Computed values

formula	measured	method	volume per atom [A^3/atom]
orthorhombic perovskite SmNiO3	volume 10.96 Å³/atom (diffraction)	r2SCAN+U	10.9